Computed values

Compound & Space group & System & Theory & Remark & Result & experiment \\
\hline
spherocobaltite (cobalt carbonate) & - & - & LDA+U & not the ground state & net magnetic moment 0.60 μB per atom & - \\
wurtzite cadmium selenide & - & (10$\bar{1}$0) face, 15.2 Å thick film & DFT (r2SCAN) & - & mean distance to the nearest neighbour 2.615 Å; distance between the film's outermost nuclei 12.99 Å; shortest distance between two atoms 2.531 Å & - \\
potassium tetrachloropalladate(II) & P4/mmm, #123 & neutral vacancy on the palladium sublattice, 28-atom host supercell & WC & - & net spin moment of the cell 2 μB; largest spin moment on one atom 0.292 μB & - \\
ordered ZnS$_{0.6}$Se$_{0.4}$ & R3m, #160 & (11$\bar{2}$0) face, 7.7 Å thick film & DFT (LDA) & doubtful: it includes the strain energy of another functional's geometry & surface energy 0.54 J/m² & - \\
ordered In$_{0.5}$Ga$_{0.5}$Se & - & neutral indium-on-gallium antisite defect in a sheet, supercell size: 48 atoms, reference: pure elements & DFT (r2SCAN) & - & formation energy -0.02 eV & - \\
Ba$_{2}$Mn$_{2}$Bi$_{2}$O & P6$_{3}$/mmc, #194 & gallium atom occupying a manganese lattice site, doped with 25% gallium & RPBE & not the ground state & density of states within about 0.4 eV of the Fermi level 0.327 states/eV per atom; spin polarisation near the Fermi level -34.88 %; net spin moment of the cell 14.59 μB; largest spin moment on one atom 4.530 μB & - \\
Zn2SeTe & R3m & - & PBE0@PBE & - & computed widest gap near the Fermi level 2.254 eV; computed gap between filled and empty levels 2.254 eV & ZnSe0.5Te0.5 (alloy, F-43m): band gap 2.3 eV \\
GeSi9 & R3m & As substituting for Si (site 5 of 9), 1 in 36 & DFT-PBEsol & - & computed gap between filled and empty levels 0.000 eV & - \\
CrB & Cmcm & (001) surface, 4.4 Å film & DFT-PBE & doubtful & mean distance to the nearest neighbour 1.926 Å; distance between the film's outermost nuclei 2.888 Å; shortest distance between two atoms 1.741 Å & - \\
Sc2GaAl3N6 & C2/m & - & DFT-PBE & - & shortest distance between two atoms 2.046 Å & - \\
TiGe2O6 & C2 & (001) surface, 17.3 Å film & DFT-PBEsol & - & ionization potential 8.37 eV & - \\
Ga5As4Sb & R3m & (11-20) surface, 6.2 Å film & DFT-PBE & - & mean distance to the nearest neighbour 2.500 Å; distance between the film's outermost nuclei 5.000 Å; shortest distance between two atoms 2.462 Å & - \\
CoGe & Pm-3m & (110) surface, 6.1 Å film & AM05 & - & computed band gap 0.00 eV & bulk CoGe (P213): band gap 0 eV (metallic, no gap) \\
D019 MoCo$_{3}$ & P6$_{3}$/mmc, #194 & (10$\bar{1}$0) face, 8.8 Å thick film & DFT-PBE & - & mean distance to the nearest neighbour 2.456 Å; distance between the film's outermost nuclei 7.144 Å; shortest distance between two atoms 2.434 Å & - \\
beta-cobalt & - & (111) face, 6.0 Å thick film & DFT (LDA) & - & work function 5.21 eV & Co (fcc, Fm-3m): work function 5 eV \\
BeZnO$_{2}$ & I$\bar{4}$2d, #122 & (110) face, 9.1 Å thick film & DFT-PBE & - & mean distance to the nearest neighbour 1.697 Å; distance between the film's outermost nuclei 7.923 Å; shortest distance between two atoms 1.534 Å & - \\
Na$_{3}$SbSeS$_{3}$ & R3m, #160 & tin atom occupying an antimony lattice site, 1/4 substitution & MACE-MPA-0 (machine-learned potential) & - & substitution energy -0.25 eV & - \\
SnS2 & Fd-3m & (001) surface, 5.2 Å film & revTPSS & - & ionization potential 5.98 eV & SnS2 (2H polytype, hexagonal layered, P-3m1): ionisation energy 6.44 eV (single crystal, (001) face, 300 K, XPS valence band and secondary electron cut-off) \\
beta-zirconium nitride iodide & - & freestanding sheet, 1 layer thick & PBE+D3(BJ) & - & cleavage energy 0.35 J/m² & - \\
TaW$_{2}$S$_{6}$ & - & freestanding sheet & PET-MAD-S 1.6 (machine-learned potential) & doubtful: the cell and its end members may not have kept one structure & energy of mixing from WS2 and TaS2 as such sheets -15.05 meV/atom & - \\
Ag$_{2}$CuSn & Pmn2$_{1}$, #31 & (100) face, 6.9 Å thick film & DFT-PBEsol & - & mean distance to the nearest neighbour 2.782 Å; distance between the film's outermost nuclei 4.962 Å; shortest distance between two atoms 2.724 Å & - \\
Zr3CN & R3c & neutral N vacancy, 30-atom cell, from the pure elements & DFT-PBE & doubtful: it includes the strain energy of another functional's geometry & formation energy 3.95 eV & - \\
BaTi2As2O & P4/mmm & neutral As vacancy, 24-atom cell & DFT-PBE & - & mean outward shift of the defect site's first shell of neighbours 0.101 Å; largest shift of a host atom 0.137 Å & - \\
CsCd$_{4}$As$_{3}$ & R$\bar{3}$m, #166 & - & DFT (LDA) & - & density of states within about 0.2 eV of the Fermi level 0.047 states/eV per atom & - \\